Calculated properties

In experiments on GaAl3O6 (alloy, R-3c), the band gap is 7.88 eV (film, XPS energy-loss onset). At the HSE06@PBE level, GaAl3O6 (Cm) shows a calculated widest DOS gap near the Fermi level EF of 5.376 eV and a calculated occupied-unoccupied gap of 5.376 eV.
When undoped Ga2PAs (alloy, F-43m) is measured, the band gap is 2.0 eV (300 K). According to rSCAN, Sn substituting for Ga (site 5 of 6) in Ga2PAs (Cm) (16.7% Sn) has a calculated widest DOS gap near the Fermi level EF of 0.695 eV and a calculated occupied-unoccupied gap of 0.000 eV.
According to r2SCANh, an arsenic dopant on a sulfur site (site 2 of 3) in Hf₂ZrS₆ (P3̄m1) (site fraction 1/24) has a calculated widest DOS gap near the Fermi level EF of 0.736 eV and a calculated occupied-unoccupied gap of 0.000 eV.
At the DFT (PBEsol) level, a neutral O vacancy (site 1 of 4) in LaYNb2O8 (C2) (24-atom cell) shows a calculated widest DOS gap near the Fermi level EF of 2.546 eV and a calculated occupied-unoccupied gap of 0.746 eV.
At the hybrid DFT (HSE06) level, MgMnTe2 (P-4m2) shows a calculated widest DOS gap near the Fermi level EF of 3.272 eV, a calculated occupied-unoccupied gap of 3.272 eV and a maximum site-projected spin moment of 4.419 μ_B.
In the lab, undoped TiO2 (phase not stated) shows a band gap of 3.2 eV (bulk). At the PBEsol+U level, an aluminum dopant on a titanium site in TiO₂ (I4₁/amd) (biaxial ε∥ = +2.4% on (001), doping level 1/8) shows a calculated widest DOS gap near the Fermi level EF of 3.446 eV and a calculated occupied-unoccupied gap of 0.000 eV.
At the B3LYP level, In₂GaPAs₂ (P1) shows a calculated widest DOS gap near the Fermi level EF of 0.774 eV and a calculated occupied-unoccupied gap of 0.774 eV.
At the HSE06@PBE level, the neutral oxygen vacancy (site 3 of 5) in In₂GeSiO₇ (Cm) (33 atoms/cell) shows a calculated widest DOS gap near the Fermi level EF of 3.697 eV and a calculated occupied-unoccupied gap of 3.697 eV.
When undoped MgTiO3 (geikielite, R-3) is measured, the band gap is 3.7 eV. At the hybrid DFT (HSE06) level, a phosphorus dopant on an oxygen site in geikielite (MgTiO₃) (16.7% P substitution) (remark: doubtful) shows a calculated widest DOS gap near the Fermi level EF of 1.530 eV.
At the DFT (r2SCAN) level, a tin dopant on a germanium site (site 2 of 9) in ordered Si₀.₇₅Ge₂.₂₅N₄ (P1) (site fraction 1/9) shows a calculated widest DOS gap near the Fermi level EF of 2.872 eV and a calculated occupied-unoccupied gap of 2.872 eV.
According to HSE06@PBE, ordered InSe₀.₅S₀.₅ (P6̄m2) has a calculated widest DOS gap near the Fermi level EF of 1.176 eV and a calculated occupied-unoccupied gap of 1.176 eV.
According to hybrid DFT (HSE06), the neutral oxygen vacancy (next to 3 Al and 1 Cu) in ScCu₂AlO₄ (P3̄m1) (32 atoms/cell) has a calculated widest DOS gap near the Fermi level EF of 2.829 eV and a calculated occupied-unoccupied gap of 2.829 eV.
At the DFT (PBE) level, GeSi₂ (P3m1) shows a calculated widest DOS gap near the Fermi level EF of 0.656 eV and a calculated occupied-unoccupied gap of 0.656 eV.
At the DFT (PBE) level, a neutral P vacancy in a sheet of Cu2WP2Cl2 (28-atom cell) (remark: doubtful) shows a calculated widest DOS gap near the Fermi level EF of 0.384 eV.
At the DFT (r2SCAN) level, a magnesium dopant on an aluminum site in ordered In₀.₂₅Al₀.₇₅As (P4̄3m) (site fraction 1/12) shows a calculated widest DOS gap near the Fermi level EF of 1.585 eV and a calculated occupied-unoccupied gap of 0.000 eV.
At the DFT (PBE) level, a neutral H interstitial in CaPbMo2O8 (I-4) (24-atom cell) shows a calculated widest DOS gap near the Fermi level EF of 1.912 eV and a calculated occupied-unoccupied gap of 0.448 eV.